TlRuIrSc3 (I4/mmm) by DFT-PBEsol -> volume per atom 18.1 Å³ per atom
CdKCl2Br (P4/mmm) by AM05 -> volume per atom 29.7 Å³ per atom
Rb5Cs3S4 (Pm) by PET-MAD-S 1.6 (machine-learned potential) -> volume per atom 37.5 Å³ per atom
RuNb5 (P4/mmm), +0.8% axial strain in the [100] direction by PET-OMat-S (machine-learned potential) -> volume per atom 17.6 Å³ per atom
Bi2CdK4 (R-3m) by WC -> volume per atom 45.6 Å³ per atom
Zn7Se2Te5 (R3m) by PET-MAD-S 1.6 (machine-learned potential) -> volume per atom 26.8 Å³ per atom
AgW5 (Cmmm), under biaxial strain of +1% in the (001) plane by MACE-MPA-0 (machine-learned potential) -> volume per atom 16.5 Å³ per atom
AuAg3Ta6 (Amm2) by EAM (force field) (remark: doubtful: it relaxed to a cell whose proportions differ from the given one's by over 8%) -> volume per atom 18.2 Å³ per atom
PbIn2CdO6 (R-3) by DFT (r2SCAN) -> volume per atom 14.2 Å³ per atom
Mo2CaO4 (I4_1/amd), +1.2% axial strain in the [100] direction by SOGGA11 -> volume per atom 11.7 Å³ per atom
Al (Fm-3m), -1.2% uniaxial strain along [111] by hybrid DFT (HSE06) -> volume per atom 16.2 Å³ per atom [measured: unstrained Al (Fm-3m): volume 16.41 Å³/atom (diffraction)]
In4PSb3 (R3m) by PET-OMAD-S (machine-learned potential) -> volume per atom 32.2 Å³ per atom
Zn2SiO4 (I-42m) by hybrid DFT (HSE06) -> volume per atom 12.5 Å³ per atom [measured: Zn2SiO4 (R-3): volume 12.42 Å³/atom (diffraction)]
AlFe4VSi2 (R-3m), under biaxial strain of -2.25% in the (10-10) plane by DFT (r2SCAN) -> volume per atom 10.3 Å³ per atom
AuK4Cl3 (Pm-3m) by AM05 -> volume per atom 33.7 Å³ per atom
SnCdAu2S3Te (Cm) by PET-MAD-S 1.6 (machine-learned potential) -> volume per atom 26.2 Å³ per atom
MoW2Si (P4_2/mmc) by DFT-PBEsol -> volume per atom 14.6 Å³ per atom
Mg2Zn4S3Te3 (P3m1) by SG4 -> volume per atom 24.7 Å³ per atom
C40 VSi2, -1.2% axial strain in the [11-20] direction by OFR2 -> volume per atom 12.4 Å³ per atom [measured: unstrained VSi2 (P6422): volume 12.82 Å³/atom (diffraction)]
SrMg3Ge2 (Pn-3m) by DFT-PBEsol -> volume per atom 25.9 Å³ per atom
Al2Ga3N4P (Cm), under biaxial strain of -1% in the (010) plane by hybrid DFT (HSE06) -> volume per atom 12.2 Å³ per atom
Rb4H2ClBr (P2/m), at 6 GPa by DFT-PBEsol -> volume per atom 24.4 Å³ per atom
HfTeHBr (Cm) by MACE-MPA-0+D3(BJ) (machine-learned potential) -> volume per atom 20.1 Å³ per atom
CuCo3 (Immm) by MACE-MPA-0 (machine-learned potential) -> volume per atom 11.2 Å³ per atom